Simulation summary

[GGA-PBEsol] anatase TiO2 (I41/amd): arithmetic mean of the Voigt and Reuss shear moduli = 57.55 GPa, Hill Young's modulus EH = 156.8 GPa, total-energy difference E − E_Pbcn = -12.98 meV per atom, Poisson's ratio (Hill) = 0.362, longitudinal sound speed in the polycrystalline material = 8.273 km s⁻¹; vs measured: TiO2 (phase not stated): Young's modulus 284.2 GPa (ceramic, pore-free), Poisson's ratio 0.28 (polycrystal, 298 K); TiO2 (rutile, P42/mnm): longitudinal speed of sound 9.2 km/s (polycrystal); TiO2 (tetragonal): shear modulus 113 GPa (polycrystal, 293 K)
[SevenNet-l3i5 (machine-learned potential)] 6H-Ba4Ta2O9 (No. 176), +2.4% uniaxial strain along [1-100], other dimensions held: strain-induced change in total energy = 4.156 meV per atom, uniaxial tensile stress (negative in compression) = 2.977 GPa
[r²SCAN] MgInB4 (No. 191): volumetric mass density = 4.888 g/cm3, mean distance to the closest neighbouring atom = 2.065 angstrom, lattice constant a = 3.143 angstrom, unit-cell edge length c = 7.241 angstrom, mean In-site bond distance (CN = 12) = 2.638 angstrom
[MACE-MPA-0 (machine-learned potential)] Ba3Zn2Pb2Ge2 (No. 8): formation energy = -0.4 eV atom⁻¹
[rVV10] C10H24N2NiO6 (No. 5), at 1 GPa: mean atomic volume = 8 Å^3/atom; vs measured: C10H24N2NiO6 (C2) at ambient pressure: volume 8.98 Å³/atom (293 K, diffraction)
[PET-OMat-S (machine-learned potential)] Ti2CoMg (No. 216): lowest optical phonon frequency at Γ (imaginary shown as negative) = 128.4 cm-1
[LDA] Bi2SiN2O2 (No. 164): lowest optical phonon frequency at Γ (imaginary shown as negative) = 64.44 cm-1
[PET-OMat-S (machine-learned potential)] ordered Sn0.5Si0.5C6 (No. 160): mean atomic volume = 8 Å^3/atom
[r²SCAN] Mn2Ni3AlS8 (No. 166): electronic density of states near the Fermi level (within about 0.4 eV) = 0.439 states/eV per atom, spin polarization near EF = -49.97 %, highest spin magnetic moment among all atomic sites = 4.013 μB
[SCAN] PtTe2 (Pnma) (remark: doubtful: it includes the strain energy of another functional's geometry): formation energy = -0.5 eV atom⁻¹; vs measured: PtTe2 (P-3m1): formation enthalpy -81 kJ/mol (powder, 298.15 K, calorimetry)
[r²SCAN] Zr3Ru2Pt (No. 123), +1% biaxial strain in the (001) plane (remark: doubtful): strain-induced change in total energy = 2.589 meV per atom
[rVV10] BaMn2Ge2 (I4/mmm), spins ferromagnetic (remark: doubtful: it includes the strain energy of another functional's geometry): formation energy = -0.2 eV atom⁻¹